DFT results

triclinic silicon dioxide (space group P1, No. 1), neutral interstitial H atom, simulation box of 24 atoms by DFT (r2SCAN) → calculated widest DOS gap near the Fermi level E_F 4.874 eV, calculated energy of the lowest unoccupied state relative to the highest occupied state 4.874 eV [expt.: undoped SiO2 (quartz, P3121): band gap 9.0 eV (approximate)]
tetragonal ordered Hf0.5Ti0.5C (space group P4/mmm, No. 123), (110)-oriented surface, film 8.9 angstroms in thickness by MACE-MPA-0 (machine-learned potential) → surface energy σ 2.0 J m⁻²
ZrO2 (space group P42/nmc) by DFT (LDA) → volume 11 Å3/atom [expt.: volume 11.13 Å³/atom (diffraction)]
monoclinic Ti3CN2 (space group P2_1/m, No. 11) by DFT (PBE) → enthalpy of formation -1.5 eV/atom
monoclinic AlGaIn5N7 (space group Cm, No. 8), Si substitutional on N (site 2 of 7), substitution level 1/21 by optB88-vdW (remark: doubtful: it includes the strain energy of another functional's geometry) → substitutional energy 3.6 eV
CsKBr2 (space group P-3m1), (11-20) surface, 4.7 Å film by HSE06@PBE → calculated bandgap 5.4 eV
cubic Cu3Ag2Se4 (space group P-43m, No. 215), Mg substitutional on Ag (site 1 of 2), substitution level 1/8 by DFT (PBEsol) → substitutional energy -2.4 eV
rhombohedral Al2YLaO6 (space group R32, No. 155), Sr substitutional on Y, substitution level 1/4 by PET-OMat-S (machine-learned potential) → substitutional energy 2.3 eV
Be2GaTi3 (space group P-3m1), (10-10) surface, 14.6 Å film by DFT (PBE) → E_vac − E_F 3.5 eV
rhombohedral ordered InP0.5Sb0.5 (space group R3m, No. 160), Si substitutional on P, 25% Si substitution by DFT (PBEsol) → a-axis lattice constant 4.358 Å, unit cell dimension c 21.82 Å, mean distance between the dopant and its 4 nearest neighbours 2.571 Å, ΔV/V (per-atom volumes) 0.170 %
1T-TaS2 (space group P-3m1) by DFT (PBE) (remark: doubtful: it includes the strain energy of another functional's geometry) → enthalpy of formation -1.1 eV/atom [expt.: TaS2 (phase not stated): formation enthalpy -354 kJ/mol (298.15 K)]
cubic Ta3ZrC4 (space group Pm-3m, No. 221) by DFT (PBE) (remark: doubtful: it includes the strain energy of another functional's geometry) → enthalpy of mixing ΔH_mix from the Fm-3m end members TaC and ZrC -6.227 meV per atom
gold, (110) film, about 9 Å thick, with copper in place of the outermost gold by DFT (LDA) → electronic density of states near the Fermi level (within about 0.2 eV) 0.325 states/eV per atom
inverse spinel magnesium gallium oxide (space group Imma, No. 74), Zn substitutional on Ga (4-fold site), substitution level 1/16 by DFT (LDA) → total magnetic moment per cell 0.925 μ_B, max. atomic spin moment m_s 0.156 μ_B
Mo4Se5S3 (space group Cm), sheet, 1 layer by r2SCAN+D3(BJ) → harmonic mean of the directional hole effective masses 0.584 m0
MnP-type PdSi (space group Pnma), (001) surface, 12.2 Å film by r2SCAN+rVV10+SOC → E_vac − E_F 4.7 eV